Simulation summary

## Si [I4₁/amd, #141], substitutional gallium impurity (Ga_Si), doped at 1 in 54, biaxially strained by +1% in the (001) plane
GFN1-xTB (tight binding) results
computed largest energy gap near the Fermi level: 0.276 eV
computed E_LUMO − E_HOMO: 0.000 eV
experimental value: undoped Si (diamond cubic, Fd-3m): band gap = 1.1 eV

## LiAlH₄ [Cmm2, #35], oxygen incorporated on the hydrogen sublattice (O_H) (1-fold site), +0.75% equibiaxial strain parallel to (110), O doping level 6.25%
r²SCAN results
computed largest energy gap near the Fermi level: 3.534 eV
computed E_LUMO − E_HOMO: 0.000 eV

## Li₂TaNbO₆ [R3, #146], neutral vacant oxygen site (Va_O) (site 1 of 2), simulation box of 40 atoms
PBEsol results
computed largest energy gap near the Fermi level: 3.024 eV
computed E_LUMO − E_HOMO: 0.397 eV

## Te₂Se₇ [P1, #1]
PBEsol results
remark: doubtful
computed largest energy gap near the Fermi level: 0.552 eV
computed E_LUMO − E_HOMO: 0.552 eV

## Ga₇AlN₈ [Cm, #8], silicon incorporated on the nitrogen sublattice (Si_N) (site 2 of 6), 1-in-24 replacement
r²SCAN results
computed largest energy gap near the Fermi level: 1.053 eV
computed E_LUMO − E_HOMO: 0.422 eV

## In₂GaP₃ [I4̄m2, #119], sulfur incorporated on the phosphorus sublattice (S_P) (next to 4 In), 1-in-15 replacement
PBEsol results
computed largest energy gap near the Fermi level: 0.679 eV
computed E_LUMO − E_HOMO: 0.000 eV

## SnSi₅C₆ [Cm, #8], neutral vacant carbon site (Va_C) (site 1 of 6), simulation box of 36 atoms
HSE06 results
computed largest energy gap near the Fermi level: 1.176 eV
computed E_LUMO − E_HOMO: 0.190 eV

## Bi2Sb2S3Te3, Pb substituting for Sb (6-fold site) in a sheet, 1 in 4
PBE results
computed largest energy gap near the Fermi level: 1.033 eV
computed E_LUMO − E_HOMO: 0.000 eV

## YSc₂N₃ [P2/m, #10]
r2SCAN+rVV10 results
computed largest energy gap near the Fermi level: 0.373 eV
computed E_LUMO − E_HOMO: 0.373 eV

## In₄Te₂SeS [P3m1, #156], neutral vacant sulfur site (Va_S), simulation box of 32 atoms
PBE+D3(BJ) results
computed largest energy gap near the Fermi level: 0.279 eV
computed E_LUMO − E_HOMO: 0.279 eV

## GaAl₅As₆ [Cm, #8]
PBEsol results
computed largest energy gap near the Fermi level: 1.322 eV
computed E_LUMO − E_HOMO: 1.322 eV

## Ge₃Si₃N₈ [R3, #146], neutral hydrogen at an interstitial site (Hᵢ), simulation box of 28 atoms
PBEsol results
computed largest energy gap near the Fermi level: 2.882 eV
computed E_LUMO − E_HOMO: 0.000 eV

## Mg2CdZnS4 [R-3m], Cl substituting for S (next to 3 Cd and 3 Mg), 6.25% Cl
PBEsol results
computed largest energy gap near the Fermi level: 1.262 eV
computed E_LUMO − E_HOMO: 0.000 eV

## monoclinic ZrO₂, neutral lithium at an interstitial site (Liᵢ), simulation box of 24 atoms
PBE results
computed largest energy gap near the Fermi level: 3.519 eV
computed E_LUMO − E_HOMO: 0.000 eV
experimental value: undoped ZrO2 (P21/c): band gap = 5.5 eV

## Ba₂ZrSnO₆ [P4/mmm, #123], neutral vacant zirconium site (Va_Zr), simulation box of 40 atoms
PBE results
computed largest energy gap near the Fermi level: 3.120 eV
computed E_LUMO − E_HOMO: 0.000 eV
experimental value: undoped BaZr0.5Sn0.5O3 (alloy, Pm-3m): band gap = 4.2 eV (UV-vis diffuse reflectance at room temperature)

## Ge₂PBr, atomically thin sheet
HSE06@PBE results
computed largest energy gap near the Fermi level: 1.624 eV
computed E_LUMO − E_HOMO: 1.624 eV

## In₃Ga₉Te₂SeS₉ [P31m, #157]
HSE06 results
computed largest energy gap near the Fermi level: 1.757 eV
computed E_LUMO − E_HOMO: 1.757 eV

## MgCd₂Se₃ [P2₁, #4], antimony incorporated on the magnesium sublattice (Sb_Mg), 1-in-4 replacement
mBJ results
remark: doubtful
computed largest energy gap near the Fermi level: 1.030 eV

## MgZn₄O₅ [Cm, #8]
HSE06@PBE results
computed largest energy gap near the Fermi level: 2.904 eV
computed E_LUMO − E_HOMO: 2.904 eV
experimental value: Zn0.8Mg0.2O (alloy, wurtzite, P63mc): optical gap = 3.75 eV (film, 300 K, nominal composition, Mg fraction 0.1725 by EDX, Tauc plot of absorption)

## In₄TeSeS₂ [P3m1, #156], neutral vacant selenium site (Va_Se), simulation box of 32 atoms
HSE06 results
computed largest energy gap near the Fermi level: 0.588 eV
computed E_LUMO − E_HOMO: 0.588 eV

## GeSi₂N₄ [Pm, #6], neutral vacant germanium site (Va_Ge) (site 1 of 2), simulation box of 42 atoms
r²SCAN results
computed largest energy gap near the Fermi level: 3.149 eV
computed E_LUMO − E_HOMO: 0.000 eV

## LaYTa₂O₈ [C2, #5], molybdenum incorporated on the tantalum sublattice (Mo_Ta) (site 2 of 2), 1-in-8 replacement
B3LYP results
remark: doubtful
computed largest energy gap near the Fermi level: 2.478 eV

## zinc blende SnC
PW91 results
computed largest energy gap near the Fermi level: 0.742 eV
computed E_LUMO − E_HOMO: 0.742 eV

## GaAlO₃ [Cm, #8], nitrogen incorporated on the oxygen sublattice (N_O) (next to 3 Ga), 16.7% N doping
rSCAN results
computed largest energy gap near the Fermi level: 1.600 eV
computed E_LUMO − E_HOMO: 0.910 eV
experimental value: GaAlO3 (alloy, R-3c): band gap = 6.45 eV (film, XPS energy-loss onset)

## Bi₃SbS₆, neutral vacant sulfur site (Va_S) (site 3 of 6) in a sheet, simulation box of 30 atoms
PBE0@PBE results
computed largest energy gap near the Fermi level: 2.108 eV
computed E_LUMO − E_HOMO: 2.108 eV

## GeSi3O8 [Immm]
HSE06 results
computed largest energy gap near the Fermi level: 6.071 eV
computed E_LUMO − E_HOMO: 6.071 eV

## MgZn₂S₂Se [P3m1, #156]
HSE06@PBE results
computed largest energy gap near the Fermi level: 2.885 eV
computed E_LUMO − E_HOMO: 2.885 eV

## GaAl₄P₅ [Imm2, #44], neutral gallium-on-phosphorus antisite defect (Ga_P) (next to 4 Al), simulation box of 30 atoms
HSEsol results
remark: doubtful: the moment doesn't fit the electron count, so bands are partly filled on this k-mesh
computed largest energy gap near the Fermi level: 0.662 eV
computed E_LUMO − E_HOMO: 0.000 eV
cell spin magnetic moment: 1.499 Bohr magnetons
largest single-site spin moment (m_max): 0.289 Bohr magnetons

## Ga₄Al₂P₃As₃ [P3m1, #156], germanium incorporated on the phosphorus sublattice (Ge_P) (site 3 of 3), 1-in-9 replacement
PBEsol+D3(BJ) results
computed largest energy gap near the Fermi level: 0.846 eV
computed E_LUMO − E_HOMO: 0.000 eV

## SnSSe [P3m1, #156], neutral vacant sulfur site (Va_S) (site 4 of 4), simulation box of 36 atoms
PBE0@PBE results
computed largest energy gap near the Fermi level: 1.737 eV
computed E_LUMO − E_HOMO: 1.737 eV
experimental value: SnSSe (alloy, P-3m1): band gap = 1.59 eV (nanostructure, diffuse reflectance)

## CsRbI₂ [P4/mmm, #123], neutral cesium-on-rubidium antisite defect (Cs_Rb), simulation box of 32 atoms
HSE06@PBE results
computed largest energy gap near the Fermi level: 4.529 eV
computed E_LUMO − E_HOMO: 4.529 eV

## In3Ga2AlN6 [Cm]
TPSS results
computed largest energy gap near the Fermi level: 0.636 eV
computed E_LUMO − E_HOMO: 0.636 eV